* Ga2PSb (C2/m): OFR2 DOS within ~0.2 eV of E_F 0.422 states/eV per atom, avg. Fermi velocity v_F 8.943 10⁵ m/s
* rocksalt PbSe, Li substituting for Pb (LiPb), on 1 of 16 sublattice sites: DFT (r2SCAN) theoretical largest E_g near the Fermi energy 0.555 eV, theoretical energy gap between occupied and unoccupied states 0.000 eV [measured: undoped PbSe (Fm-3m): band gap = 0.26 eV (295 K, optical absorption edge)]
* Ti3Ta3GeSi2 (P-62m): HISS+SOC theoretical bandgap 0.00 eV
* Ti3Ni (Cmcm), (001) surface, 4.1 Å film: hybrid DFT (HSE06) DOS within ~0.2 eV of E_F 1.087 states/eV per atom
* Ni4Cu3 (I4/mmm): EAM (force field) K_0 166 GPa
* Cd3AsI3 (Pm), Sn substituting for As (SnAs), on 1 of 4 sublattice sites: PET-OMat-S (machine-learned potential) energy of substitution 1.16 eV
* Mg2CdZnO4 (Cmmm): DFT (PBEsol) average electron effective mass 0.21 m₀
* Mg3Zn5S5Se3 (Pm): LMBJ theoretical largest E_g near the Fermi energy 3.289 eV, theoretical energy gap between occupied and unoccupied states 3.289 eV
* GaAl2N2As (P1), neutral Cu interstitial, 24-atom cell, from the pure elements: DFT (r2SCAN) energy of formation 2.30 eV
* AgAu3In4O8 (R-3m): DFT (PBEsol) theoretical bandgap 0.15 eV
* hexagonal GeSb4Te7 (P-3m1), Se substituting for Sb (SeSb) (site 1 of 2), on 1 of 16 sublattice sites: r2SCAN+rVV10 energy of substitution 1.17 eV
* LaBSiO5 stillwellite (P31), neutral Cu interstitial (Cu(i)), periodic cell with 24 atoms: hybrid DFT (HSE06) theoretical largest E_g near the Fermi energy 2.601 eV, theoretical energy gap between occupied and unoccupied states 1.349 eV, total spin moment per cell 1 Bohr magnetons
* Hf2In5, (100) thin film, roughly 10 Å in thickness, outermost In sites occupied by Tl: DFT (r2SCAN) vacuum work function 3.81 eV
* Ag3Al(11-20) (P-6m2), 8.7 Å thick film: DFT (PBEsol) DOS within ~0.2 eV of E_F 0.316 states/eV per atom
* U2Ni2In(100) (P4/mbm), 11.2 Å thick film: PBEsol+SOC (remark: doubtful) net magnetization 0.36 μB/atom
* SrNiIn4(110) (Cmcm), 8.6 Å thick film: hybrid DFT (HSE06) (remark: doubtful: it includes the strain energy of another functional's geometry) surface energy 0.84 J/m2